First-principles data

Within r2SCAN+D3(BJ), SnSe$_2$ [R$\bar{3}$m, rhombohedral] is found to have a V/N of 26.7 Å³/atom. When SnSe2 (P-3m1) is measured, the volume is 25.74 Å³/atom (diffraction). AuCu$_2$GeTe$_4$ [P1, triclinic] was studied in GGA-PBEsol, where its V/N equals 27.0 Å³/atom. Within PET-OMat-S (machine-learned potential), FeRh$_2$In$_3$ [P4/mmm, tetragonal] (remark: not the ground state) is found to have a V/N of 16.7 Å³/atom. CdZnS$_2$ [Amm2, orthorhombic] was studied in r2SCAN+D3(BJ), where its V/N equals 19.4 Å³/atom. Within GGA-PBEsol, AgCu [P2$_1$/m, monoclinic] (-0.75% uniaxial strain along [001]) is found to have a V/N of 14.0 Å³/atom. BiHfMg2O6 [R3] was studied in SevenNet-0 (machine-learned potential), where its V/N equals 12.4 Å³/atom. Y$_2$Zr$_2$Se$_7$ [C2/m, monoclinic] was studied in GGA-PBEsol, where its V/N equals 31.2 Å³/atom. CoNi$_2$Cu$_3$Al$_6$ [Pm, monoclinic] was studied in GGA-PBEsol, where its V/N equals 12.2 Å³/atom. Within r2SCAN meta-GGA, BaSrSn$_2$Se$_4$ [P2/m, monoclinic] is found to have a V/N of 30.9 Å³/atom. Within r2SCAN meta-GGA, L10 FePt is found to have a V/N of 13.9 Å³/atom. In the lab, FePt (P4/mmm) shows a volume of 13.70 Å³/atom (diffraction). Within TM, Pt$_4$Cd$_3$Al [I4/mmm, tetragonal] is found to have a V/N of 16.1 Å³/atom. Within HSE06+D3, C4H4FN3O [P21/c] (at 2 GPa) is found to have a V/N of 8.6 Å³/atom. In experiments on C4H4FN3O (P21/c) at ambient pressure, the volume is 9.46 Å³/atom (150 K, diffraction). Within r2SCAN meta-GGA, LaInZnTeSe$_2$ [Pm, monoclinic] is found to have a V/N of 32.4 Å³/atom. Within PET-MAD-S 1.6 (machine-learned potential), K$_2$Au$_2$ZrTe$_4$ [C2, monoclinic] is found to have a V/N of 32.8 Å³/atom. NbO2 [Fm-3m] was studied in r2SCAN meta-GGA, where its V/N equals 10.2 Å³/atom. In the lab, NbO2 (I41/a) shows a volume of 11.59 Å³/atom (diffraction). Within Stillinger-Weber (force field), Hg$_3$S$_2$Se [P$\bar{4}$m2, tetragonal] (P-4m2 order with 22% unlike pairs) is found to have a V/N of 26.1 Å³/atom. Within GAM, CdHg$_3$Te$_4$ [Pmn2$_1$, orthorhombic] is found to have a V/N of 39.4 Å³/atom. Ba$_2$CdSe$_3$ [Pnma, orthorhombic] was studied in r2SCAN meta-GGA, where its V/N equals 31.7 Å³/atom. Experiment gives it a volume of 30.79 Å³/atom (diffraction). CaNiF$_6$ [R$\bar{3}$, rhombohedral] was studied in GGA-PBEsol, where its V/N equals 12.8 Å³/atom. Cu$_3$AgGa$_2$Al$_2$Te$_8$ [C2, monoclinic] (+1.6% biaxial strain in the (001) plane) was studied in r2SCAN meta-GGA, where its V/N equals 28.7 Å³/atom. Ru$_3$Co$_2$Al$_5$ [R$\bar{3}$m, rhombohedral] (at 6 GPa) was studied in r2SCAN meta-GGA, where its V/N equals 12.2 Å³/atom. URhAl [P-62m] was studied in PET-OMat-S (machine-learned potential), where its V/N equals 18.7 Å³/atom. In experiments on it, the volume is 18.79 Å³/atom (diffraction). Hf$_2$W$_7$ [P$\bar{3}$m1, trigonal] was studied in PET-OMat-S (machine-learned potential), where its V/N equals 17.0 Å³/atom. Within r2SCAN meta-GGA, SrCaSnGeSe$_4$ [P2/m, monoclinic] is found to have a V/N of 27.2 Å³/atom.